DFT results

GGA-PBEsol predicts that BaScGa₈ (C2/m, #12) has an energy of formation of -0.36 eV/atom.

GGA-PBEsol predicts that the (100) surface of KAgSb2S4 (C2) (13.6 Å film) has an ionization energy of 4.73 eV.

SevenNet-0 (machine-learned potential) gives CdMg₃Zn₂Se₆ (P3m1, #156) a bulk modulus of 47 GPa.

MACE-MPA-0 (machine-learned potential) predicts that InAl₂GaAs₃Sb (Cm, #8) has a bulk modulus of 59 GPa.

SevenNet-l3i5 (machine-learned potential) gives W₂MoC₃ (Cm, #8) a shear modulus (Hill average) of 175.0 GPa, a Young's modulus (Hill average) of 456.3 GPa, a Poisson's ratio (Hill average) of 0.304, a longitudinal speed of sound in a polycrystal of 6.886 km/s, a transverse speed of sound in a polycrystal of 3.656 km/s and an elastic Debye temperature of 554.4 K.

GGA-PBEsol predicts that a (0001)-oriented lonsdaleite-type Sn surface (15.1-Å-thick slab passivated with hydrogen) has a work function of 4.41 eV.

HSE06@PBE predicts that an atomically thin sheet of orthorhombic GeS (Pnma, #62) (2 monolayers) has an ionization energy of 5.20 eV. Experiment gives GeS (orthorhombic layered, Pnma) an ionisation energy of 5.74 eV (XPS).

WC gives the (100) surface of IrNiGaBi (Pmn21) (7.8 Å film) a density of states within about 0.2 eV of the Fermi level of 0.547 states/eV per atom.

HSE predicts that a (111) thin film of LaBi₃ (thickness ~9 Å, Pb replacing the outermost Bi atoms) (remark: doubtful: the step to a band edge, which was taken from another method's bands, may not hold here) has a calculated band gap of 0.00 eV.

GGA-PBEsol predicts that a (010)-oriented In₃GaAs₄ surface (Cm, #8) (4.2 Å thin film) has a surface energy of 0.46 J/m2.

LDA predicts that a (112̄0)-oriented wurtzite MgO surface (P6₃mc, #186) (6.6 Å thin film) has a calculated smallest direct gap of 3.016 eV. In experiments on bulk MgO (Fm-3m), the band gap is 7.77 eV (reflectance).

GGA-PBEsol gives a neutral In vacancy (next to 1 As and 3 Sb) in In3Ga2As3Sb2 (Cm) (30-atom cell, from the pure elements) (remark: doubtful) a defect formation energy of 1.35 eV.

PBEsol+D3 gives a (100)-oriented InGaAlSb₃ surface (Imm2, #44) (6.7 Å thin film) (remark: doubtful) a work function of 4.56 eV.

r²SCAN gives rock-salt YN a volume of 14.7 Å³/atom. In the lab, YN (Fm-3m) shows a volume of 14.50 Å³/atom (diffraction).

GGA-PBEsol gives Hf₃CN₂ (Immm, #71) an energy of formation of -1.72 eV/atom.

GGA-PBE predicts that a (010) thin film of SiO₂ (film thickness ~9 Å) has an electron affinity of 4.99 eV.